Q: What does SevenNet-l3i5 (machine-learned potential) give for CaAuP (P6_3/mmc, No. 194)?
A: The average volume per atom is 21.4 Å³ per atom.
Experimentally, CaAuP (P63/mmc) has a volume of 20.47 Å³/atom (diffraction).

Task: estimate the AM05 result for L12 Ag3In (+0.5% uniaxial strain along [111]) (remark: doubtful: the k-mesh, or the interpolation on it, may be too coarse).
Answer: average volume per atom 17.8 Å³ per atom
In experiments on unstrained Ag3In (Pm-3m), the volume is 17.79 Å³/atom (diffraction).

Q: What does GGA-PBEsol give for Mn2Fe4Al3Sn3 (Imm2, No. 44)?
A: The electronic density of states near the Fermi level (within about 0.4 eV) is 0.651 states/eV per atom, the degree of spin polarisation around EF is -19.65 %, the Hill-averaged shear modulus GH is 73.72 GPa, the Hill Young's modulus EH is 185.3 GPa, the highest zone-center phonon frequency of the computed cell is 365.4 cm⁻¹ and the maximum spin magnetic moment on a single atom is 2.363 μ_B.

Q: What does r²SCAN give for Ta2W2Nb (C2/m, No. 12)?
A: The mass density is 16.05 g/cm3, the ⟨dNN⟩ is 2.760 Å, the unit-cell edge length a is 13.34 Å, the b-axis length is 4.556 Å, the lattice parameter c is 2.829 Å and the lattice angle β of the conventional cell is 98.03 degrees.

Q: What does HSE06 give for Cu2Sb-type manganese aluminum germanide (at 10 GPa)?
A: The magnetization M is 1.08 μB per atom.
Measurements on MnAlGe (Cu2Sb type, P4/nmm) at ambient pressure find a saturation moment per atom of 0.567 μB (spontaneous moment).

Q: What does SCAN give for CsRbInBr5 (Pmmm, No. 47) (remark: doubtful)?
A: The hole effective mass (harmonic mean over directions) is 1.299 m_0.

Q: What does MS-PBEl give for chalcopyrite AgTlSe2 (I-42d, No. 122)?
A: The average volume per atom is 29.6 Å³ per atom.
As measured, AgTlSe2 (P-31m) has a volume of 28.01 Å³/atom (diffraction).

Task: estimate the GGA-PBEsol result for Zr4FePd (P4/mmm, No. 123).
Answer: average volume per atom 18.4 Å³ per atom

Task: estimate the MS0 result for niobium disilicide (Cmcm, No. 63).
Answer: average volume per atom 14.9 Å³ per atom
When NbSi2 (P6222) is measured, the volume is 14.60 Å³/atom (diffraction).

Task: estimate the r²SCAN result for Y2TeS (P6_3/mmc, No. 194).
Answer: average volume per atom 24.9 Å³ per atom

Task: estimate the GGA-PBEsol result for BaTl2 (Imma) (remark: without LO-TO splitting).
Answer: highest phonon wavenumber at q = 0 (without LO–TO splitting) 102 cm⁻¹

Task: estimate the HSE03 result for MgCd3S3Se (P3m1) (at 2 GPa).
Answer: minimum optical phonon frequency ω_min at the Γ point (imaginary modes negative) 31.96 cm⁻¹

Task: estimate the r²SCAN result for NaTlCdSe2 (C2/m, No. 12).
Answer: me* 0.23 m_0

Task: estimate the r²SCAN result for Ir2CdAl (P4/mmm, No. 123).
Answer: electronic density of states near the Fermi level (within about 0.2 eV) 0.292 states/eV per atom and mean carrier speed at the Fermi energy 8.026 10⁵ m/s

Q: What does HSE12 give for D019 Fe3Sn (P6_3/mmc, No. 194) (+1% uniaxial strain along [1-100], other dimensions held)?
A: The electronic density of states near the Fermi level (within about 0.2 eV) is 0.267 states/eV per atom, the degree of spin polarisation around EF is -18.06 % and the maximum spin magnetic moment on a single atom is 3.177 μ_B.
As measured, unstrained Fe3Sn (P63/mmc) has an ordered moment of 2.2 μB (for Fe, saturation magnetisation).

Task: estimate the r²SCAN result for Sc2Cu2C (R-3m, No. 166).
Answer: electronic density of states near the Fermi level (within about 0.2 eV) 0.358 states/eV per atom, ħω_p (directional average) 3.849 eV, Drude plasma frequency for light polarized in the basal plane 4.116 eV, ωp ∥ c 3.249 eV, bulk resistivity × MFP, directional mean 17.55 10⁻¹⁶ Ω m² and ab-plane ρ × λ 16.65 10⁻¹⁶ Ω m²

Q: What does PET-MAD-S 1.6 (machine-learned potential) give for ReO3-type CaHfF6?
A: The average volume per atom is 19.2 Å³ per atom.

Q: What does r²SCAN+SOC give for HfZrCS (P6_3mc, No. 186)?
A: The electronic density of states near the Fermi level (within about 0.2 eV) is 0.193 states/eV per atom.

Q: What does PET-OMAD-S (machine-learned potential) give for SrLaAu2P2 (P-3m1, No. 164) (-3.6% uniaxial strain along [11-20]) (remark: without LO-TO splitting)?
A: The highest phonon wavenumber at q = 0 (without LO–TO splitting) is 281 cm⁻¹.

Task: estimate the r²SCAN result for Rb2SCl4IBr (I4, No. 79) (on the lattice of K2SCl4IBr).
Answer: calculated VBM–CBM gap 1.59 eV

Q: What does PET-OMat-S (machine-learned potential) give for Sc3In2Al2N7 (R-3m, No. 166)?
A: The E_form is -1.05 eV atom⁻¹.

Task: estimate the rev-vdW-DF2 result for BaSrZnAsSb (Pm).
Answer: average volume per atom 33.5 Å³ per atom

Q: What does rVV10 give for HgTe (F-43m) (+2.4% biaxial strain in the (001) plane, other dimensions held)?
A: The E_strained − E_unstrained is 9.558 meV atom⁻¹ and the average in-plane stress (σxx + σyy)/2 (tensile > 0) is 1.612 GPa.

Task: estimate the RPA@PBEsol result for Ti2Ni3Al (P4/mmm) (remark: doubtful: it includes the strain energy of another functional's geometry).
Answer: E_form -0.43 eV atom⁻¹